Computed values

formula	symmetry	system	theory	remark	result	observed
Na5MnO4	Pmn21	-	PBE+U	-	formation energy -1.68 eV/atom	-
SnPb2Si3Ge6	P31m	-2.4% biaxial strain in the (0001) plane, other dimensions held	r2SCAN meta-GGA	-	mean nearest-neighbor separation 2.483 Å; shortest Pb nearest-neighbour distance 2.609 Å; d_max from Pb to its first coordination shell 2.650 Å	-
Zn3P2	Pn-3m	-	DFT-LDA	-	average volume per atom 17.1 Å³/atom	Zn3P2 (P42/nmc): volume 18.59 Å³/atom (diffraction)
MgGeN2	P3m1	-	DFT-LDA	-	C33 301.8 GPa; C44 60.01 GPa; Poisson's ratio (Voigt–Reuss–Hill average) 0.270; isotropic aggregate V_P 7.485 km/s; polycrystalline transverse sound velocity 4.204 km/s; Debye temperature (elastic) 613.8 K	-
Ga4InP4As	R3m	-	PET-MAD-S 1.6 (machine-learned potential)	-	formation energy -0.45 eV/atom	-
NbCo	Pm-3m	+1% uniaxial strain along [111]	DFT-LDA	-	average DOS within approximately ±0.4 eV of the Fermi level 1.438 states/eV per atom; largest on-site spin moment 0.678 μB; energy difference ΔE with respect to the unstrained lattice 0.336 meV per atom; σ_uniaxial (tensile > 0) 0.770 GPa	-
Nb2W2Se7Te	Cm	+1.5% biaxial strain in the (100) plane	PBE+D3(BJ)	-	d_max from Te to its first coordination shell 2.790 Å; out-of-plane strain normal to (100) -0.433 %	-
MgCdZn2S4	P3m1	-1.5% biaxial strain in the (0001) plane	r2SCAN meta-GGA	-	directionally averaged hole effective mass (harmonic mean) 0.599 m_e; energy difference ΔE with respect to the unstrained lattice 3.751 meV per atom; mean in-plane stress σ_∥ (positive = tensile) -1.873 GPa	-
NbMoSe2Te2	P3m1	-	DFT (PBE)	doubtful: it includes the strain energy of another functional's geometry	formation energy -0.48 eV/atom	-
PtMoTe4	P-6m2	-	DFT (PBE)	-	average DOS within approximately ±0.2 eV of the Fermi level 0.427 states/eV per atom	-
GaAl2As2P	P3m1	-	r2SCAN meta-GGA	-	ρ 3.825 g/cm^3; mean nearest-neighbor separation 2.413 Å; lattice constant a 3.965 Å; unit-cell edge length c 9.708 Å; average P-site bond length (4 nearest neighbors) 2.400 Å	-
CdMn2Te3	P3m1	+2% uniaxial strain along [0001]	DFT (PBE)	-	average DOS within approximately ±0.4 eV of the Fermi level 0.289 states/eV per atom; largest on-site spin moment 4.092 μB; energy difference ΔE with respect to the unstrained lattice 1.494 meV per atom; σ_uniaxial (tensile > 0) 0.996 GPa	-
NaMnNbO4	P4322	-	PBE+U	-	average volume per atom 13.2 Å³/atom	-
CuPt-ordered GaP0.5As0.5	-	-	GFN1-xTB (tight binding)	-	bulk modulus B_0 63 GPa	-
tetragonal PbTiO3	P4mm	-1% biaxial strain in the (001) plane	r2SCANh	-	calculated direct band gap 3.840 eV	-
GaAlCO	P3m1	at 10 GPa	MS2	doubtful: the average over energy may be far from the value at the Fermi level itself, and can even change the other way	average DOS within approximately ±0.2 eV of the Fermi level 0.088 states/eV per atom	-